{"compound": "SrSnTe2", "space_group": "Cm, #8", "method": "HSE06", "theoretical energy band gap [eV]": 1.10}
{"compound": "aluminium phosphate", "space_group": "P21, #4", "system": "(001) in-plane biaxial strain of +1.2%", "method": "PET-OMat-S (machine-learned potential)", "lowest optical-branch frequency at the BZ center (negative for an imaginary mode) [cm^-1]": 35.66}
{"compound": "ZrNbAl2Ga2", "space_group": "Imm2, #44", "method": "PBEsol", "polycrystalline longitudinal sound velocity [km s⁻¹]": 6.256, "polycrystalline shear wave velocity [km s⁻¹]": 3.697, "Debye temperature (elastic) [K]": 483.5}
{"compound": "scheelite-type lead molybdate", "method": "optB86b-vdW", "average volume per atom [Å³ per atom]": 14.8, "experimental value": "volume = 14.88 Å³/atom (diffraction)"}
{"compound": "BaMgO2", "space_group": "P4/nmm", "method": "r²SCAN", "CBM effective mass [m_0]": 0.52}
{"compound": "Ag2In2Zr2TeSe5", "space_group": "Pm", "method": "MGGAC", "hole effective mass mh* harmonically averaged over directions [m_0]": 0.488}
{"compound": "Lu2Ni2GeSi", "space_group": "P-6m2, #187", "method": "PET-OMat-S (machine-learned potential)", "enthalpy of formation [eV per atom]": -0.77}
{"compound": "ZnHgTi2O6", "space_group": "R3", "system": "-1.2% uniaxial strain along [0001]", "method": "r²SCAN", "εs": 27.8}
{"compound": "InZn2", "space_group": "C2/m, #12", "method": "rMS-RPBEl", "average volume per atom [Å³ per atom]": 18.3}
{"compound": "AgIn3As2Te2", "space_group": "P-4m2, #115", "method": "HSE06", "theoretical energy band gap [eV]": 0.44}
{"compound": "Ca3Mg3N4", "space_group": "C2, #5", "method": "r²SCAN", "remark": "doubtful", "orientationally averaged electronic relative permittivity εr,∞": 6.086, "zero-frequency electronic refractive index (directional average)": 2.467}
{"compound": "Au2N2C2SO", "space_group": "Pm, #6", "method": "rVV10", "average volume per atom [Å³ per atom]": 18.1}
{"compound": "BaSr2O3", "space_group": "Cmcm, #63", "method": "r²SCAN", "volumetric mass density [g/cm^3]": 5.510, "mean NN distance [Å]": 2.557, "unit-cell edge length a [Å]": 10.96, "lattice parameter b [Å]": 6.261, "lattice constant c [Å]": 6.333, "Ba–neighbour distance averaged over the 6 closest atoms [Å]": 2.694}
{"compound": "HfPd2Ag", "space_group": "I4/mmm, #139", "method": "r²SCAN", "average volume per atom [Å³ per atom]": 16.4}
{"compound": "BaCaOSe", "space_group": "P63mc, #186", "method": "PBEsol", "average volume per atom [Å³ per atom]": 26.7}
{"compound": "TaMoGe2Si2", "space_group": "Amm2, #38", "method": "LDA", "average volume per atom [Å³ per atom]": 14.5}